hcp copper (space group P6₃/mmc), biaxially strained by +2.4% in the (112̄0) plane
functional: PET-OMat-S (machine-learned potential)
remark: without LO-TO splitting
maximum zone-center phonon frequency (no LO-TO splitting): 219 cm⁻¹

tantalum phosphide (TaP) (space group Fm3̄m)
functional: RPBE
remark: without LO-TO splitting
maximum zone-center phonon frequency (no LO-TO splitting): 250 cm⁻¹
measured: TaP (I41md): highest zone-centre phonon 411 cm⁻¹ (single crystal, Raman at room temperature)

HfSO5 (space group Pnma)
functional: SevenNet-0 (machine-learned potential)
remark: without LO-TO splitting
maximum zone-center phonon frequency (no LO-TO splitting): 1220 cm⁻¹

LiCo₄Au₂Cd (space group Pmmm)
functional: PET-OMat-S (machine-learned potential)
remark: without LO-TO splitting
maximum zone-center phonon frequency (no LO-TO splitting): 430 cm⁻¹